Formula  Symmetry  System  Theory  Theoretical band gap [eV]  lab value
MgNbOsGa  F-43m, No. 216  -  HISS+SOC  1.03  -
CdZn4Se3Te2  Imm2, No. 44  (010)-oriented surface, 8.4 Å thick film  N12-SX  2.17  -
ZrNb3Ta2Au4  Amm2, No. 38  -  HSE12  0.00  -
RhPdO2  R-3m, No. 166  -  HSE06 hybrid DFT  0.00  band gap 0 eV (metallic, no gap)